First-principles data

antifluorite Rb2O (Fm-3m) by HSE06 hybrid DFT => V/N 26 A^3/atom; vs measured: volume 25.52 Å³/atom (diffraction)